| compound | space group | case | method | remark | result | measured |
|---|---|---|---|---|---|---|
| Li2O | Fm-3m, #225 | neutral vacant Li site, 48-atom host supercell | PBE | - | computed widest gap near the Fermi level 5.227 eV; computed gap between filled and empty levels 0.000 eV | undoped Li2O (Fm-3m): band gap 8.0 eV |
| wurtzite-derived ZnSiN2 | - | (010) face, d_slab = 9.5 Å | PBE+D3(BJ) | doubtful: it includes the strain energy of another functional's geometry | surface energy 2.54 J/m² | - |
| ordered TiSe1.5S0.5 | - | free-standing 2D crystal | r²SCAN | - | electron affinity 5.70 eV | - |
| GeBi2Te4 | R-3m | sheet, 1 layer | vdW-DF-cx | - | electron affinity 4.13 eV | - |
| zinc-blende InN | - | (110) face, d_slab = 7.1 Å | PBEsol | - | mean distance to the nearest neighbour 2.101 Å; distance between the film's outermost nuclei 5.394 Å; shortest distance between two atoms 2.060 Å | - |
| ordered GaSe0.5S0.5 | R3m, #160 | neutral S self-interstitial, 52-atom host supercell | PBE+D3(BJ) | - | largest shift of a host atom 1.019 Å | - |
| TaRu2Al | P4/mmm, #123 | - | PBE | - | density of states within about 0.2 eV of the Fermi level 0.240 states/eV per atom; mean Fermi velocity 4.531 10⁵ m/s; shear modulus (Hill average) 120.5 GPa; Young's modulus (Hill average) 307.7 GPa; elastic constant C11 397.5 GPa; elastic constant C12 149.6 GPa | - |
| ZnSiO3 | R3c, #161 | - | PBEsol | - | mean electron effective mass 0.32 electron masses | - |